Calculated properties

With DFT (r2SCAN), we obtain for hafnium monoboride (Cmcm) an atomic volume of 13 Å³/atom.
Calculations on LiZr2Rh2CuPbSn (R3m) with r²SCAN+rVV10 yield an atomic volume of 17 Å³/atom.
With hybrid DFT (HSE06), we obtain for IPd6Rb7Se12 (R3m) an atomic volume of 30 Å³/atom.
With r²SCAN+U, we obtain for Ba3VO5 (I4/mcm) an atomic volume of 17 Å³/atom.
Calculations on MgN20Sc5Ti13 (P1) with DFT (r2SCAN) yield an atomic volume of 10 Å³/atom.
Calculations on LaNb3S6 (P6322) with r²SCAN+rVV10 yield an atomic volume of 21 Å³/atom.
With hybrid DFT (HSE06), we obtain for Au2SiO3 (Cmcm) an atomic volume of 20 Å³/atom.
With DFT (r2SCAN), we obtain for Fe7Ga3As (P63/mmc) an atomic volume of 13 Å³/atom.
Calculations on Al2Be2O7Sr2 (R-3m) with r²SCAN+rVV10 yield an atomic volume of 15 Å³/atom.
With DFT (r2SCAN), we obtain for wolframite-type magnesium tungsten oxide (P2/c) an atomic volume of 11 Å³/atom. Experimentally, it has a volume of 10.98 Å³/atom (diffraction).
With r²SCAN+rVV10, we obtain for Sr16NiGa4Si27 (P-6m2) an atomic volume of 23 Å³/atom.
With HSE06+D3, we obtain for (NO)(BF4) (P212121) an atomic volume of 12 Å³/atom.
Calculations on MgHg2ZnSe4 (I-42m) with r²SCAN+rVV10 yield an atomic volume of 26 Å³/atom.
Calculations on RuSe2Y3 (Immm) with DFT (r2SCAN) yield an atomic volume of 24 Å³/atom.
Calculations on Sb5Se8 (F-43m) with r²SCAN+rVV10 yield an atomic volume of 31 Å³/atom.
With DFT (r2SCAN), we obtain for germanium arsenide (R3m) an atomic volume of 25 Å³/atom.
With DFT (PBEsol), we obtain for Nb2MoSe (P4/nmm) an atomic volume of 18 Å³/atom.
Calculations on iron tetrafluoride (I41/a) with r²SCAN+U yield an atomic volume of 13 Å³/atom.
Calculations on Li3MgHf8Zr4N16 (C2/m) with DFT (r2SCAN) yield an atomic volume of 11 Å³/atom.
With DFT (r2SCAN), we obtain for HfO3Ra (Pm-3m) an atomic volume of 15 Å³/atom.
With hybrid DFT (HSE06), we obtain for NaScSe2 (R-3m) an atomic volume of 23 Å³/atom.
With DFT (r2SCAN), we obtain for ScGaO3 (R3m) an atomic volume of 11 Å³/atom.
Calculations on KS8V6 (P-6) with DFT (r2SCAN) yield an atomic volume of 18 Å³/atom.
With HSE06+D3, we obtain for I2MgSb2 (R3m) an atomic volume of 33 Å³/atom.